rock-salt SnTe in Fm-3m / DFT-r2SCAN / average volume per atom: 32.2 Å³/atom [measured: volume = 31.45 Å³/atom (diffraction)]
NiCu3Al in R3m / EAM (force field) / average volume per atom: 12.6 Å³/atom
B1 zirconium mononitride, (001) biaxial strain, ε = +1.5% / PET-MAD-S 1.6 (machine-learned potential) / average volume per atom: 12.5 Å³/atom [measured: unstrained ZrN (Fm-3m): volume = 11.99 Å³/atom (diffraction)]
Cd₄CuAs₃ in P-6m2, No. 187, at a pressure of 0.5 GPa / PET-OMat-S (machine-learned potential) / average volume per atom: 22.7 Å³/atom
Mo₄VSi₁₀ in I4/mmm, No. 139, uniaxially strained by +1.6% along [001] / PET-OMAD-S (machine-learned potential) / average volume per atom: 13.3 Å³/atom
tetradymite-type Sb2SeTe2 in R-3m, +1.5% uniaxial strain along [11-20] / rev-vdW-DF2 / average volume per atom: 31.0 Å³/atom [measured: unstrained Sb2SeTe2 (R-3m): volume = 30.32 Å³/atom (302 K, diffraction)]
Gd₂SSe₂ in P-6m2, No. 187 / MACE-MPA-0 (machine-learned potential) / average volume per atom: 30.8 Å³/atom
vacancy-ordered double perovskite caesium hafnium iodide, (110) biaxial strain, ε = +1% / RPBE / average volume per atom: 57.1 Å³/atom [measured: unstrained Cs2HfI6 (Fm-3m): volume = 43.46 Å³/atom (diffraction)]